Computed values

Al<sub>2</sub>GaAg<sub>2</sub> in P-3m1; HSE06; formation energy from the elements 0.08 eV per atom
AlGa<sub>2</sub>P<sub>2</sub>As in I-4m2; GFN1-xTB (tight binding); lowest ω<sub>opt</sub>(Γ) (< 0 if imaginary) 72.06 1/cm
In<sub>2</sub>RbClBr<sub>2</sub> in I4/mmm; r2SCAN; unit cell dimension a 4.680 Å; lattice parameter c 19.97 Å; ρ<sub>calc</sub> 3.876 g/cc; mean NN distance 3.266 Å; mean interatomic distance between chlorine and its 6 nearest neighbouring atoms 3.298 Å
GaAgMg<sub>2</sub>S<sub>4</sub> in I-42m; HSE06; electron effective mass 0.24 m₀
Hf<sub>3</sub>ON in R3m; PBEsol; formation energy from the elements -1.77 eV per atom
Al<sub>3</sub>PAs<sub>2</sub> in P3m1, external pressure of 6 GPa; RS-DDH; computed direct gap E<sub>g</sub>,dir 3.214 eV
ε-InSe; LDA; atomic volume 27.6 Å^3/atom
VSc<sub>2</sub>C<sub>2</sub> in C2/c; r2SCAN; electronic density of states near the Fermi level (within about 0.2 eV) 0.473 states/eV per atom
IrCsSe<sub>2</sub> in P-3m1; HSE06; computed E<sub>g</sub> 2.01 eV
Sc2InAlN4 in R3m, +2.25% biaxial strain in the (0001) plane; HSE06; computed direct gap E<sub>g</sub>,dir 2.944 eV
Y3Ru2Au in P4/mmm, +3% uniaxial strain along [100]; HSE06; atomic volume 20.8 Å^3/atom
NiV<sub>5</sub> in Cmmm, external pressure of 1.5 GPa; HISS; atomic volume 12.4 Å^3/atom
CoTiGe in P-62m, +3.6% biaxial strain in (0001), no Poisson relaxation; r2SCAN (remark: doubtful; without LO-TO splitting); highest phonon wavenumber at q = 0 (without LO–TO splitting) 279 1/cm
HgCdSSe in P63mc; PBEsol; atomic volume 26.7 Å^3/atom
Co2Pt8ZnCd in I4/mmm, at 15 GPa; r2SCAN; atomic volume 13.9 Å^3/atom
TiHfTe<sub>4</sub> in P2/m, external pressure of 1.5 GPa; rVV10; lowest ω<sub>opt</sub>(Γ) (< 0 if imaginary) 69.85 1/cm
MnCa<sub>2</sub>O<sub>3</sub> in P-3m1; r2SCAN+rVV10; atomic volume 12.6 Å^3/atom
Hg<sub>4</sub>SSe<sub>2</sub>Te in P-4m2; PET-MAD-S 1.6 (machine-learned potential); formation energy from the elements -0.23 eV per atom
GaNiTa in F-43m; TPSS (remark: doubtful: the gap is so narrow that the bands may be inverted); direction-averaged hole mass m<sub>h</sub> (harmonic mean) 0.159 m₀
Al<sub>2</sub>Ga<sub>2</sub>NSb<sub>3</sub> in R3m; HSE06; computed E<sub>g</sub> 0.00 eV
Sc<sub>2</sub>CuLiTe<sub>4</sub> in I-42m; PBEsol; lowest ω<sub>opt</sub>(Γ) (< 0 if imaginary) 34.60 1/cm; average high-frequency dielectric constant 8.004; directionally averaged long-wavelength refractive index 2.829
MgSiO<sub>3</sub> in R32; PET-OMAD-S (machine-learned potential); polycrystalline shear modulus in the Voigt-Reuss-Hill approximation 123.6 GPa; Young's modulus (Voigt–Reuss–Hill average) 309.8 GPa; c<sub>11</sub> 362.9 GPa; c<sub>12</sub> 149.4 GPa; c<sub>13</sub> 104.1 GPa; c<sub>33</sub> 440.2 GPa [observed: MgSiO3 (perovskite (GdFeO3 type), Pnma): shear modulus 184.2 GPa (Hill average); MgSiO3 (phase not stated): Young's modulus 90 GPa (ceramic)]
β-AlCo; PBEsol+DMFT; largest persistent d-electron local moment in the paramagnet 0.144 μB; largest instantaneous d-shell moment m<sub>inst</sub> 1.314 μB; quasiparticle mass enhancement 1.381
HfS<sub>2</sub> in R-3m; DD-r2SCANH; computed E<sub>g</sub> 2.06 eV [observed: HfS2 (P-3m1): band gap 2.06 eV (20 K, transmittance and thermoreflectance)]